With DFT (LDA), we obtain for Li2TiMoO6 in R-3 a lowest optical phonon frequency at Γ (imaginary shown as negative) of -151.8 cm⁻¹ and a direction-averaged optical dielectric constant of 8.178.

Calculations on MgSc2S4 in Fd-3m with DFT (PBEsol) yield a volume of 21.2 Å³/atom. Experiment gives it a volume of 21.43 Å³/atom (diffraction).